Calculated properties

Crystal & Symmetry & System & Functional & Remark & Result & experiment \\
\hline
orthorhombic ordered Zr$_{0.375}$Ti$_{0.625}$N & F222 & C at the N position (site 2 of 5), site fraction 1/16 & HISS & - & DOS within ~0.4 eV of E$_{F}$ 0.312 states/eV per atom & - \\
C14 TaCo$_{2}$ & - & Mo at the Ta position, site fraction 1/12 & r2SCAN & - & DOS within ~0.4 eV of E$_{F}$ 1.177 states/eV per atom; spin polarization ratio near the Fermi energy -16.80 %; net magnetic moment of the simulation cell (spin only) 39.06 Bohr magnetons; highest spin moment of any atom 1.712 Bohr magnetons & - \\
monoclinic NiAg$_{4}$Al$_{5}$ & Pm & neutral vacant Al site (site 4 of 5), 40-atom cell, μ$_{i}$ = μ$_{i}$(pure element) & optB86b-vdW & doubtful: it includes the strain energy of another functional's geometry & formation energy E$_{f}$ 0.50 eV & - \\
ZrWN & P4/nmm & P substituting for N, 1 in 8 & HSE06 & - & DOS within ~0.4 eV of E$_{F}$ 0.576 states/eV per atom & - \\
orthorhombic RuAl$_{6}$ & Cmcm & Ag at the Al position (site 3 of 3), site fraction 1/24 & MACE-MPA-0 (machine-learned potential) & - & substitution energy 0.39 eV & - \\
Sr2Pt4Si3 & C2 & - & r2SCAN+SOC & doubtful: the cell's symmetry or starting geometry may have kept it from a lower structure & DOS within ~0.4 eV of E$_{F}$ 0.512 states/eV per atom & - \\
Ti2Ta4Nb & P-1 & (010) surface, 12.2 Å film & r2SCAN & - & specific surface energy 2.55 J/m2 & - \\
monoclinic MgSn$_{3}$O$_{4}$ & C2/m & 2D sheet, 1L & r2SCAN & doubtful: it includes the strain energy of another functional's geometry & formation energy from the elements -1.66 eV/atom & - \\
Mg11CrSi12O36 & Imm2 & - & PBEsol & - & highest spin moment of any atom 3.204 Bohr magnetons & - \\
rhombohedral BaIrIn$_{2}$ & R3m & - & PET-MAD-S 1.6 (machine-learned potential) & - & K$_{0}$ 53 GPa & - \\
La3Pt2Si4 & C2/m & (110) surface, 7.8 Å film & PBEsol & - & electron work function 3.55 eV & - \\
FeNiZn2 & P4/mmm & (110) surface, 3.7 Å film & LDA & doubtful & spin polarization ratio near the Fermi energy -29.27 % & - \\
rhombohedral Ir$_{3}$NiB$_{3}$ & R$\bar{3}$ & - & r2SCAN & - & a-axis length 6.245 Å; c 13.62 Å & - \\
In5Te2SeS2 & R-3m & (11-20) surface, 8.3 Å film & rev-vdW-DF2 & doubtful: it includes the strain energy of another functional's geometry & specific surface energy 0.35 J/m2 & - \\
tetragonal Rb$_{2}$TeCl$_{4}$Br$_{2}$ & I4/mmm & - & PET-MAD-S 1.6 (machine-learned potential) & - & volume per atom 32.2 Å³ per atom & - \\
Sn8TeS7 & Cm & - & r2SCAN+rVV10 & - & harmonic mean of the directional hole effective masses 0.553 m0; ΔH$_{mix}$ relative to SnS (Pnma) and SnTe (Pnma) 21.66 meV atom⁻¹ & - \\
tetragonal Sc$_{2}$Rh$_{5}$GaB$_{2}$ & P4/mbm & - & r2SCAN & - & a-axis length 9.258 Å; c 3.059 Å & a = 9.253, c = 3.05 Å (diffraction) \\
A15 Cr$_{3}$Ge & - & Mg at the Ge position, site fraction 1/8 & r2SCAN & - & substitution energy 2.60 eV & - \\
monoclinic Sr$_{4}$Cd$_{2}$Bi$_{3}$Sb & Cm & - & MACE-MPA-0 (machine-learned potential) & - & isotropic shear modulus μ (Hill approximation) 14.32 GPa; VRH Young's modulus 36.23 GPa; highest Gamma-point phonon wavenumber of the calculated cell 134.4 cm-1; ΔH$_{mix}$ relative to Sr$_{2}$CdSb$_{2}$ (Cmc21) and Sr$_{2}$CdBi$_{2}$ (Cmc21) -0.642 meV atom⁻¹; ν$_{H}$ 0.265; isotropic aggregate V$_{P}$ 2.666 km/s & - \\
HgZnSe2 & Pmn21 & neutral Se vacancy (next to 1 Hg and 3 Zn), 32-atom cell & evGW0@r2SCAN & - & calculated maximum bandgap in the neighbourhood of the Fermi energy 1.226 eV; calculated energy gap between occupied and unoccupied states 1.226 eV & - \\
monoclinic Sc$_{4}$Au$_{2}$HgAl & C2/m & - & HSE12 & - & calculated E$_{gap}$ 0.00 eV & - \\
monoclinic Hf$_{2}$Se$_{3}$(010) surface & C2/c & 11.1 Å thick film & HSE06 & doubtful: it includes the strain energy of another functional's geometry & specific surface energy 0.58 J/m2 & - \\
orthorhombic ZrNiSi(100) surface & Imm2 & 5.9 Å thick film & PBEsol & - & calculated E$_{gap}$ 0.00 eV & - \\
orthorhombic HgHfTiAg & Cmm2 & - & MACE-MPA-0 (machine-learned potential) & - & volume per atom 19.7 Å³ per atom & - \\